First-principles data

Crystal	Space group	Case	Theory	Calculated energy band gap [eV]	experiment
AlZn2MgCa(1 0 0)	I-4m2	12.6 Å film	MVS	0.00	-
ZnO	Pnma	(100) surface, 19.8 Å film	r2SCAN	1.30	bulk ZnO (wurtzite, P63mc): band gap = 3.2 eV
Mo3W4Nb2(10-10)	P-3m1	7.8 Å film	SG4	0.00	-
IrSr3N3(0001)	P6_3/m	13.1 Å film	r2SCAN+D3(BJ)	0.00	-
YRh2Zn4	P42/mnm	-	PBEsol	0.00	-
Si2CGe	Pmc2_1	-	LDA	0.00	-
HfCuGe2	P4/nmm	(100) surface, 3.8 Å film	HISS+SOC	0.00	bulk HfCuGe2 (P4/nmm): band gap = 0 eV (a metal, no gap)
Mo2STe3	Pmn2_1	-	SCAN+rVV10	0.83	-
Ba4Si5Ge3	R3	-	PBEsol	0.00	-
In3GaAl3N7	Cm	-	HSE12s	2.26	-
BeZnTe2	Pmc21	(010) surface, 21.4 Å film	HSE03	2.37	-
Sr3In4Ga2	C2/m	(010) surface, 7.3 Å film	HSE06	0.00	-
ZnCaBaAs2(1 1 0)	Cmc2_1	16.7 Å film	HSEsol	1.37	-
YNi2In	P63/mmc	-	HSE06	0.00	-
MgAg3Zn3	P63/m	(0001) surface, 9.0 Å film	HSE12	0.00	-
Heusler GaNi2V(1 1 0)	-	8.1 Å film	PBEsol	0.00	-
MoNbSe2Te2	Cm	2D sheet, 1 layer	r2SCAN+D3(BJ)	0.00	-
InSc2N(0 0 1)	Cmcm	11.2 Å film	HSE12	0.00	-
Nb3Mo2Ru	Cmmm	-	HSE06	0.00	-
Cd5ZnO6	P31m	-	B1WC	1.01	Cd5ZnO6 (alloy, Fm-3m): optical gap = 2.88 eV (film, optical absorption)
MgBa5(1 1 0)	C2/m	8.3 Å film	PBEsol	0.00	-
FeMo2Ta3	P4/mmm	-	TM	0.00	-
Sb2SeTe2	C2/m	2D sheet, 2 layers	rev-vdW-DF2	0.20	bulk Sb2SeTe2 (alloy, R-3m): band gap = 0.42 eV (98 K, FTIR)
Li2TeI6	R-3	2D sheet, 2 layers	HSE12s	2.74	-